{"formula": "Ag2PbO2", "sg": "C2/c", "case": "-3% uniaxial strain along [100], other dimensions held", "xc": "HSE06@PBE", "calculated lowest direct bandgap [eV]": 2.686}
{"formula": "Mg₃Zn₂CdTe₆", "sg": "P31m", "xc": "HSEsol", "calculated lowest direct bandgap [eV]": 2.196}
{"formula": "2H-silicon carbide", "sg": "P6₃mc", "case": "-1.5% uniaxial strain along [11-20], other dimensions held", "xc": "PBEsol", "calculated lowest direct bandgap [eV]": 3.903, "experiment": "unstrained SiC (cubic, F-43m): smallest direct gap 6.0 eV (300 K)"}
{"formula": "anatase-type tin dioxide", "xc": "HSE03", "calculated lowest direct bandgap [eV]": 3.384, "experiment": "SnO2 (P42/mnm): band gap 3.6 eV (n-type)"}
{"formula": "alpha-bismuth ferrite", "case": "at 4.5 GPa", "xc": "HSE06", "calculated lowest direct bandgap [eV]": 3.347, "highest spin magnetic moment among all atomic sites [μ_B]": 4.119, "experiment": "BiFeO3 (rhombohedrally distorted perovskite, R3c) at ambient pressure: ordered moment 4.11 μB (single crystal, for Fe)"}
{"formula": "GeSnSSe", "sg": "R3m", "case": "-1% biaxial strain in the (0001) plane", "xc": "HSE06", "remark": "doubtful: the step to a band edge, which was taken from another method's bands, may not hold here", "calculated lowest direct bandgap [eV]": 0.565}
{"formula": "BN (boron nitride)", "sg": "P6̄m2", "case": "+0.5% uniaxial strain along [11-20]", "xc": "GFN1-xTB (tight binding)", "calculated lowest direct bandgap [eV]": 3.958, "experiment": "BN (hexagonal (layered), P63/mmc): smallest direct gap 6.42 eV (film, 300 K, photocurrent excitation spectroscopy)"}
{"formula": "AlVO4", "sg": "P63mc", "case": "on the lattice of AlPO4", "xc": "HSE03", "calculated lowest direct bandgap [eV]": 5.220}
{"formula": "Zr₂S₂SeTe", "case": "nanosheet", "xc": "BLYP", "remark": "doubtful: the gap is so narrow that the bands may be crossed or inverted", "calculated lowest direct bandgap [eV]": 0.133}
{"formula": "MoSSe", "case": "nanosheet", "xc": "HSE03", "calculated lowest direct bandgap [eV]": 2.054}
{"formula": "In₃AlGa₂N₆", "sg": "P31m", "case": "-3% uniaxial strain along [0001]", "xc": "PBE0@PBE", "calculated lowest direct bandgap [eV]": 2.462}
{"formula": "Ga2AlAs2Sb", "sg": "Imm2", "xc": "HSEsol", "calculated lowest direct bandgap [eV]": 1.174}
{"formula": "Zn₂SnSiO₆", "sg": "R3", "xc": "GW (G0W0@PBE)", "calculated lowest direct bandgap [eV]": 4.419}
{"formula": "K₅AgSe₃", "sg": "P6̄2m", "case": "+1.5% biaxial strain in the (0001) plane, other dimensions held", "xc": "PBE+D3(BJ)", "calculated lowest direct bandgap [eV]": 1.091}
{"formula": "AlBN₂", "sg": "R3m", "xc": "PBE0@PBE", "calculated lowest direct bandgap [eV]": 5.995}
{"formula": "La2S2Te", "sg": "I4/mmm", "case": "at 4 GPa", "xc": "HSE06@PBE", "calculated lowest direct bandgap [eV]": 1.804}
{"formula": "C (carbon)", "sg": "Fd3̄m", "xc": "GW (G0W0@PBE)", "calculated lowest direct bandgap [eV]": 7.359, "experiment": "smallest direct gap 7.3 eV (diamond)"}
{"formula": "InGaAsP", "sg": "Cm", "case": "-3% biaxial strain in the (010) plane", "xc": "PBEsol", "calculated lowest direct bandgap [eV]": 0.230}
{"formula": "ZrSi3O8", "sg": "C222", "xc": "PBEsol", "calculated lowest direct bandgap [eV]": 4.615}
{"formula": "Ge2SiN4", "sg": "Cc", "case": "-0.75% biaxial strain in the (001) plane", "xc": "PBE0@PBE", "calculated lowest direct bandgap [eV]": 5.089}
{"formula": "K₅AgTe₃", "sg": "P6̄2m", "xc": "PW91", "calculated lowest direct bandgap [eV]": 1.216}
{"formula": "MgZnO₂", "sg": "P3m1", "case": "+3% biaxial strain in the (0001) plane", "xc": "PBE", "calculated lowest direct bandgap [eV]": 1.849, "experiment": "MgZnO2 (alloy, P63mc): band gap 4.5 eV (film)"}
{"formula": "B1 cesium iodide", "case": "+2% biaxial strain in the (111) plane", "xc": "PBEsol", "calculated lowest direct bandgap [eV]": 3.846, "experiment": "unstrained CsI (Pm-3m): band gap 6.4 eV"}
{"formula": "Sn₄S₅Se₃", "sg": "Cm", "case": "Cm order with 50% unlike pairs", "xc": "HSE06@PBE", "calculated lowest direct bandgap [eV]": 1.301, "experiment": "SnS1.25Se0.75 (alloy, P-3m1): optical gap 1.71 eV (300 K, piezoreflectance)"}